First-principles data

1. uranium ruthenium silicide URu2Si2 in I4/mmm: BEEF-vdW spin moment of U 2.14 μB; vs experimental value: ordered moment = 0.03 μB (CeCu2Si2 type, for U)
2. uranium tetraboride (UB4) in P4/mbm: r²SCAN-L spin moment of U 0.00 μB
3. USi2 in I41/amd: HSE06+D3 spin moment of U 2.23 μB
4. triuranium silicide (U3Si) in I4/mcm: rVV10 spin moment of U 0.00 μB
5. UN in Fm-3m: rev-vdW-DF2 spin moment of U 1.05 μB; vs experimental value: ordered moment = 0.75 μB (rocksalt, for U, neutron diffraction)
6. rock-salt uranium(II) oxide: GGA-PBE spin moment of U 1.54 μB
7. fluorite uranous oxide: PBE0 spin moment of U 1.71 μB; vs experimental value: ordered moment = 1.74 μB (fluorite, for U)
8. uranium diarsenide (UAs2) in P4/nmm: GGA-PBE spin moment of U 1.46 μB; vs experimental value: ordered moment = 1.6 μB (for U, 4.2 K)
9. uranium trisilicide (USi3) in Pm-3m: r²SCANh spin moment of U 1.41 μB
10. AlB2-type uranium diboride: r²SCANh spin moment of U 1.12 μB